Computed values

compound	symmetry	system	theory	remark	result	experimental value
GeCSe4	No. 12	-	GGA-PBEsol	doubtful	directional harmonic mean hole mass ⟨1/m_h*⟩⁻¹ 0.143 mₑ	-
BaSrZrTiO6	No. 129	-	AM05	doubtful: it includes the strain energy of another functional's geometry	ΔE relative to the F-43m configuration -3.732 meV/atom	-
MnP-type NiSi	Pnma	-1.5% biaxial strain in the (100) plane	GGA-PBE	-	cell volume per atom 12.0 A^3/atom	unstrained NiSi (Pnma): volume = 12.10 Å³/atom (diffraction)
SrGe2V2O8	P-3c1	-	r²SCAN	-	net spin moment 0.31 Bohr magnetons per atom	-